DFT results

Crystal  Symmetry  Case  Theory  Remark  Result  measured
Ga2AlNP2(100) slab  Imm2  d_slab = 3.6 Å  PET-OMat-S (machine-learned potential)  -  surface energy 0.6 J/m2  -
SnGeSb4Te8  P-1  neutral Sb antisite on the Te site (Sb_Te) (site 1 of 4), calculated in a cell of 28 atoms  DFT-PBEsol  -  density of states within about 0.4 eV of the Fermi level 0.429 states/eV per atom  -
FeB-type TiSi  Pnma  -  DFT-PBE  -  volume 15 Å³/atom  -
WMoS2Se2  P3m1  Fe at the Mo position (Fe_Mo), substituted fraction x = 1/4  DFT-PBE  -  calculated gap between filled and empty levels 0.017 eV  -
TaMoSe4  P-6m2  vanadium at the Mo position, -0.75% biaxial strain in the (0001) plane, 1/4 doping  PBE+D3(BJ)  -  substitution energy 0.2 eV  -
CuV2O6  P-1  (100) surface, 13.8 Å film  LDA+U  doubtful: it includes the strain energy of another functional's geometry  surface energy 0.8 J/m2  -
Sc3GaAlN5  Cm  neutral N vacancy (next to 1 Al and 5 Sc), 30-atom cell, from the pure elements  MACE-MPA-0 (machine-learned potential)  -  formation energy 3.2 eV  -
Cd3ZnS3Se  P3m1  neutral S vacancy (V_S) (site 2 of 3), calculated in a cell of 32 atoms  HSE06@PBE  -  calculated widest gap near the Fermi level 2.113 eV; calculated gap between filled and empty levels 2.113 eV  -
gamma-Ge3N4  Fd-3m  C at the N position (C_N), C doping level: 6.25%  DFT-PBE  doubtful  net spin moment of the cell 0.498 μB; largest spin moment on one atom 0.111 μB  -
AuAgZn2  Fm-3m  (110) surface, 8.8 Å film  DFT-PBEsol  -  mean distance to the nearest neighbour 2.661 Å; distance between the film's outermost nuclei 6.905 Å; shortest distance between two atoms 2.621 Å  -
TiGeSi(010) slab  P21/c  d_slab = 9.8 Å  DFT-PBEsol  -  mean distance to the nearest neighbour 2.515 Å; distance between the film's outermost nuclei 8.818 Å; shortest distance between two atoms 2.403 Å  -
InGa2AlP4  Amm2  neutral In antisite on the Al site (In_Al), calculated in a cell of 32 atoms  PBEsol+D3(BJ)  -  calculated widest gap near the Fermi level 1.190 eV; calculated gap between filled and empty levels 1.190 eV  -
GeSi2  P3m1  neutral Si antisite on the Ge site (Si_Ge) (site 2 of 4), supercell of 36 atoms, under silicon-rich conditions  DFT (LDA)  -  formation energy 0.0 eV  -
YNbN2S  P-6m2  (11-20) surface, 3.6 Å film  DFT-PBE  doubtful: it includes the strain energy of another functional's geometry  surface energy 0.7 J/m2  -
Cs2MnHF5  I4mm  -  DFT-PBEsol  -  formation energy -2.3 eV/atom  -
InAlO3  R32  -  DFT-PBEsol  doubtful  hole mass (harmonic mean over directions) 1.701 m_e  -
B2PN  P4/mmm  -  GFN1-xTB (tight binding)  doubtful: the cell and its end members may not have kept one structure  energy of mixing from BP and BN in the Fm-3m structure 364.5 meV/atom  -
InTe  R3m  sheet, 3 layers  PBE0@PBE  -  calculated smallest direct gap 1.759 eV  InTe (P63/mmc): band gap = 2.1 eV (film, 1 layer, scanning tunnelling spectroscopy)
BaSrZrTiO6  F-43m  -  MACE-MPA-0 (machine-learned potential)  -  formation energy -3.3 eV/atom  -
FeSi-type RuSi(001) slab  -  d_slab = 9.5 Å  DFT-HSE06  -  work function 4.8 eV  -
full-Heusler LiPd2Ge(110) slab  -  d_slab = 6.4 Å  DFT-PBE  doubtful: it includes the strain energy of another functional's geometry  surface energy 0.9 J/m2  -
CuO  -  (101)-oriented slab, roughly 8 Å in thickness, outermost O sites occupied by Se  AM05  doubtful: the cells may be in different spin or electronic states, so their differences needn't come from the stated change  density of states within about 0.2 eV of the Fermi level 0.534 states/eV per atom; spin polarisation near the Fermi level 4.87 %; largest spin moment on one atom 0.170 μB  -
C40 NbSi2  P6222  (0001) surface, 11.0 Å film  PET-OMAD-S (machine-learned potential)  -  surface energy 2.1 J/m2  -
MgGePb2N4  I-4  neutral Ge vacancy, 32-atom cell, from the pure elements  PET-OMat-S (machine-learned potential)  -  formation energy 5.1 eV  -
TiSiC2  P63mc  -  MACE-MPA-0 (machine-learned potential)  -  bulk modulus 135 GPa  -
BN  Cmc21  C at the N position (C_N), +1.6% biaxial strain in the (11-20) plane, 1/16 doping  DFT-PBEsol  -  lattice constant a 2.539 Å; lattice constant b 4.474 Å; lattice constant c 4.273 Å; mean distance from the doped site to its 4 nearest neighbours 1.590 Å; change in volume per atom 0.171 %  -
Mg2Ge3O8  C2/m  -  PBE+D3(BJ)  -  hole mass (harmonic mean over directions) 2.603 m_e  -
Mg3Pb3S5Se  P3m1  In substituting for Pb (site 3 of 3), 1 in 12  vdW-DF2  doubtful: it includes the strain energy of another functional's geometry  substitution energy 0.7 eV  -
InAs(001) slab  Pa-3  d_slab = 3.7 Å  DFT-PBEsol  -  electron affinity 3.7 eV  InAs (F-43m): electron affinity = 4.9 eV
Ga2TeSe  P3m1  atomically thin sheet, 3-layer-thick film  PBE+D3  doubtful  ionization potential 5.2 eV  -
MgZnTe2  P-4m2  Cd substituting for Zn, 1 in 8  DFT-PBE  -  calculated widest gap near the Fermi level 1.566 eV; calculated gap between filled and empty levels 1.566 eV  -
Cd2HgS2Se(010) slab  Cm  d_slab = 6.2 Å  DFT (LDA)  -  electron affinity 4.5 eV  -